Simulation summary

| crystal | symmetry | case | method | result | observed |
|---|---|---|---|---|---|
| delafossite AlAuO2 | R-3m | - | SevenNet-0 (machine-learned potential) | B_0 178 GPa | - |
| TiMoN2 | P-6m2 | -1.5% biaxial strain in the (0001) plane, other dimensions held | DFT (r2SCAN) | N(E) within ~0.2 eV of E_F 0.471 states/eV per atom; strain energy 9.716 meV/atom; average in-plane stress (tensile positive) -10.73 GPa | - |
| NbSiC2 | Cm | - | DFT (LDA) | heat of formation 0.05 eV/atom | - |
| Ti2ZrHfSi4 | Pm | - | DFT (PBEsol) | heat of formation -0.88 eV/atom | - |
| AlRuBi2O6 | Fm-3m | pressurized to 6 GPa | DFT (PBEsol) | unit-cell parameter a 7.619 Å; density ρ 9.640 g/cm3; mean nearest-neighbour distance 2.036 Å; minimum distance from O to its nearest neighbors 1.860 Å; maximum first-shell O–neighbour separation r_max 1.949 Å; volumetric strain -2.736 % | - |
| CuLu3S3Te2 | P-62m | - | DFT (PBEsol) | heat of formation -0.99 eV/atom | - |
| ordered In0.5Al0.5P | P-4m2 | - | HSE06@PBE | calculated lowest direct bandgap 2.516 eV | In0.5Al0.5P (alloy, F-43m): smallest direct gap 2.61 eV (film, 6e+17 carriers per cm³, p-type cladding layer in laser structure, photoreflectance) |
| Hf2CaBaO6 | Amm2 | - | SevenNet-0 (machine-learned potential) | cell volume per atom 14.3 Å³/atom | - |
| TiBaO3 | Amm2 | - | DFT (PBEsol) | minimum optical phonon frequency ω_min at the Γ point (imaginary modes negative) -76.51 cm^-1; ⟨ε_∞⟩ 6.021; directionally averaged long-wavelength refractive index 2.454 | refractive index 2.395 (orthorhombic, at 589 nm, least principal value); TiBaO3 (tetragonal perovskite, P4mm): electronic permittivity 5.3 (single crystal, ellipsometry) |
| LiNaAs2Se4 | Cm | - | PBEsol+D3 | m_h* (harmonic average over directions) 0.467 mₑ | - |
| Ir3Co5Si8 | Cm | - | optB88-vdW | net magnetic moment μ 0.03 μ_B/atom | - |
| Ga2AgNi | Amm2 | - | DFT (r2SCAN) | calculated bandgap 0.00 eV | - |